Computed values

Experiment gives YMnO3 (P63cm) a volume of 12.37 Å³/atom (180 K, diffraction). HSE06+D3 gives hexagonal YMnO$_3$ (space group P6$_3$cm) an average volume per atom of 12.1 Å³/atom.
When Ba3V4O13 (C2/c) is measured, the volume is 16.68 Å³/atom (diffraction). HSE06 predicts that Ba$_3$V$_4$O$_{13}$ (space group C2/c) has an average volume per atom of 17.1 Å³/atom.
In the lab, CsCu2I3 (Cmcm) shows a volume of 35.30 Å³/atom (diffraction). r²SCAN+D3 gives CsCu$_2$I$_3$ (space group Cmcm) an average volume per atom of 34.2 Å³/atom.
When K3SmAs2S8 (C2/c) is measured, the volume is 27.49 Å³/atom (220 K, diffraction). rev-vdW-DF2 gives K3SmAs2S8 (space group C2/c, monoclinic) an average volume per atom of 27.2 Å³/atom.
Experimentally, Ni2MnIn (Fm-3m) has a volume of 13.96 Å³/atom (diffraction). r²SCAN predicts that Ni$_2$MnIn (space group Fm$\bar{3}$m) has an average volume per atom of 13.7 Å³/atom.
Experiment gives Th2Se5 (Pbcn) a volume of 24.07 Å³/atom (diffraction). PBEsol gives Th2Se5 (space group Pbcn) an average volume per atom of 23.7 Å³/atom.
revTPSS predicts that D022 NbAl$_3$ has an average volume per atom of 15.7 Å³/atom.
Experimentally, Fe3Pt (Pm-3m) has a volume of 14.49 Å³/atom (diffraction). OFR2 predicts that L12-ordered Fe$_3$Pt has an average volume per atom of 12.7 Å³/atom.
When Cu3Sn (Cmcm) is measured, the volume is 14.29 Å³/atom (293 K, diffraction). HSE06 gives epsilon-Cu$_3$Sn (space group Cmcm) an average volume per atom of 14.4 Å³/atom.
BLYP predicts that Fe3P (space group I-4) has an average volume per atom of 11.8 Å³/atom.
When LiZnN (F-43m) is measured, the volume is 9.67 Å³/atom (diffraction). vdW-DF2 predicts that LiZnN (space group F-43m) has an average volume per atom of 10.6 Å³/atom.
In the lab, MgB2 (P6/mmm) shows a volume of 9.68 Å³/atom (diffraction). MS2 predicts that hexagonal MgB$_2$ has an average volume per atom of 9.5 Å³/atom.